DFT (r2SCAN) run on Ag2ZnSiSe4 [I-4] finished: bulk modulus = 57 GPa
DFT (r2SCAN) run on LiScHf₅Zr₁₄O₃₉ [P1] finished: bulk modulus = 192 GPa
r2SCAN+rVV10 run on Sn5Se9 [R-3m] finished: bulk modulus = 32 GPa
DFT (r2SCAN) run on MoSi2O7 [Cc] finished: bulk modulus = 20 GPa
DFT (r2SCAN) run on Ta8AsS [P4mm] finished: bulk modulus = 119 GPa
DFT (r2SCAN) run on NaSr₃SiS₃ [P-1] finished: bulk modulus = 38 GPa
r2SCAN+rVV10 run on RbMoO3 [Pm-3m] finished: bulk modulus = 208 GPa
DFT (r2SCAN) run on Cs₉Pd₅C₅ [R-3] finished: bulk modulus = 25 GPa
DFT (r2SCAN) run on K3Pd8Hg [P3m1] finished: bulk modulus = 79 GPa
DFT (r2SCAN) run on ScZrMnAl3 [P63mc] finished: bulk modulus = 100 GPa
r2SCAN+rVV10 run on SrAg₂SiSe₄ [I222] finished: bulk modulus = 47 GPa
DFT (r2SCAN) run on Al₄Si₁₃C₁₅PN₃ [P3] finished: bulk modulus = 221 GPa
DFT (r2SCAN) run on CdBeTe₂ [P-4m2] finished: bulk modulus = 49 GPa
DFT (r2SCAN) run on MgHfZr₂N₄ [P6₃/mmc] finished: bulk modulus = 225 GPa
DFT (r2SCAN) run on Ba5Ru4O15 [R-3m] finished: bulk modulus = 109 GPa
DFT (r2SCAN) run on Na₇Y₂(P₃O₁₀)(P₂O₇)₂ [P2/c] finished: bulk modulus = 49 GPa
DFT (r2SCAN) run on LiMg₄GaF₁₂ [I4₁md] finished: bulk modulus = 94 GPa
DFT (r2SCAN) run on In3Ir(BO3)4 [P-1] finished: bulk modulus = 188 GPa
DFT (r2SCAN) run on Ca₃(PO₄)₂ [R-3m] finished: bulk modulus = 113 GPa; vs measured: bulk modulus = 100.2 GPa (powder, 300 K, synchrotron XRD in diamond-anvil cell to 40 GPa)
DFT (r2SCAN) run on Mg₂PaN₃ [C2/m] finished: bulk modulus = 147 GPa
r2SCAN+U run on NiTi11O24 [Pmma] finished: bulk modulus = 232 GPa
DFT (r2SCAN) run on Na₂La₂Mn₂AlO₁₀ [I4/mmm] finished: bulk modulus = 143 GPa
DFT (r2SCAN) run on Ti₂WO [P4/nmm] finished: bulk modulus = 204 GPa
DFT (r2SCAN) run on YB₃O₆ [P6₃/mmc] finished: bulk modulus = 87 GPa